Formula; Symmetry; System; Method; Remark; Result; measured
BiSb5Tl6; P-4m2; -; PBE; doubtful; density of states N(E) averaged over approximately EF ± 0.4 eV 0.223 states/eV per atom; -
CuO4Sn3; P4mm; -; LDA; -; cell volume per atom 15.4 Å³/atom; -
Cu3AsSe4; I-42m; +1.5% biaxial strain in the (100) plane; PBE; -; "density of states N(E) averaged over approximately EF ± 0.2 eV 0.410 states/eV per atom; ΔE vs. the undeformed cell 2.056 meV/atom; mean in-plane stress σ∥ (positive = tensile) 0.989 GPa"; -
K2O6SbTa; Fm-3m; -; AM05; -; K0 169 GPa; -
L12 Ir3Ta; Pm-3m; -; WC; -; "density of states N(E) averaged over approximately EF ± 0.2 eV 0.369 states/eV per atom; average Fermi velocity 6.003 10⁵ m/s"; -
Li4O6SbTa; C2; -; PBE; -; calculated minimum direct band gap 3.129 eV; -
O3PbSi; Cmcm; -; r2SCAN+rVV10; -; K0 139 GPa; O3PbSi (P2/c): bulk modulus = 52 GPa (synchrotron X-ray diffraction in a diamond anvil cell with helium)
Co2NbRu; P4/mmm; -; PBEsol; -; cell volume per atom 12.5 Å³/atom; -